Simulation summary

Task: estimate the r²SCAN result for geikielite (MgTiO3) [R-3].
Answer: unit-cell edge length a 5.054 Å, cell parameter along the c axis 13.88 Å, crystallographic density Dx 3.900 g cm⁻³, average nearest-neighbor distance ⟨dNN⟩ 1.900 Å and minimum distance between any two atoms 1.864 Å
When MgTiO3 (R-3) is measured, a = 5.054, c = 13.898 Å (geikielite, ilmenite type, 299 K, X-ray diffraction) and the density is 3.896 g/cm³ (geikielite, ilmenite type, 299 K, X-ray diffraction).

Q: What does PBEsol give for ordered Si0.25Ge0.75 [P-6m2]?
A: The unit-cell edge length a is 3.966 Å and the cell parameter along the c axis is 13.02 Å.

Task: estimate the PBE result for the Co-Ir compound Co3Ir [Pmm2].
Answer: unit-cell edge length a 2.610 Å, length of lattice vector b 4.124 Å, cell parameter along the c axis 4.431 Å, crystallographic density Dx 12.85 g cm⁻³, average nearest-neighbor distance ⟨dNN⟩ 2.524 Å and average distance d_avg from Co to the 12 nearest atoms 2.562 Å

Task: estimate the PBE result for lanthanum gold silicide (LaAu2Si2) [I4/mmm].
Answer: unit-cell edge length a 4.390 Å and cell parameter along the c axis 10.29 Å
When it is measured, a = 4.337, c = 10.18 Å (ThCr2Si2 type, X-ray powder diffraction).

Q: What does PBE give for Zn substituting for In in InAlGa2O6 [R3] (1 in 4)?
A: The unit-cell edge length a is 5.108 Å, the cell parameter along the c axis is 13.76 Å, the mean distance between the dopant and its 6 nearest neighbours is 2.166 Å and the relative change in mean atomic volume is -1.047 %.

Q: What does PBE give for Cs2SnBr2I4 [Imm2]?
A: The unit-cell edge length a is 8.416 Å, the length of lattice vector b is 11.80 Å, the cell parameter along the c axis is 8.343 Å, the crystallographic density Dx is 4.216 g cm⁻³, the average nearest-neighbor distance ⟨dNN⟩ is 3.101 Å and the average distance d_avg from Cs to the 12 nearest atoms is 4.187 Å.

Task: estimate the PBEsol result for CuPt-ordered InAs0.5Sb0.5.
Answer: unit-cell edge length a 4.462 Å and cell parameter along the c axis 21.87 Å

Q: What does PBEsol give for ordered Si0.5Ge0.5 [Imm2]?
A: The unit-cell edge length a is 3.916 Å, the length of lattice vector b is 3.920 Å, the cell parameter along the c axis is 16.62 Å, the crystallographic density Dx is 3.933 g cm⁻³, the average nearest-neighbor distance ⟨dNN⟩ is 2.386 Å and the average distance d_avg from Ge to the 4 nearest atoms is 2.411 Å.

Q: What does PBEsol give for B2 TiFe?
A: The unit-cell edge length a is 2.913 Å.
Experimentally, TiFe (Pm-3m) has a = 2.976 Å.

Q: What does r²SCAN give for K2PO3F [Pnma]?
A: The unit-cell edge length a is 7.546 Å, the length of lattice vector b is 5.930 Å, the cell parameter along the c axis is 10.06 Å, the crystallographic density Dx is 2.599 g cm⁻³, the average nearest-neighbor distance ⟨dNN⟩ is 1.855 Å and the average distance d_avg from K to the 7 nearest atoms is 2.835 Å.
Experiment gives it a = 7.543, b = 5.953, c = 10.16 Å (diffraction, on the paper's own axes).

Q: What does PBEsol give for a sheet of ordered GeS0.5Se0.5?
A: The unit-cell edge length a is 3.850 Å, the length of lattice vector b is 4.032 Å and the out-of-plane distance between the outermost atoms is 2.492 Å.

Task: estimate the PBE result for niobium chromium boride (Nb2CrB2) [P4/mbm].
Answer: unit-cell edge length a 5.946 Å and cell parameter along the c axis 3.250 Å
Experimentally, it has a = 5.925, c = 3.24 Å (powder, experimental cell quoted from ICSD 613529).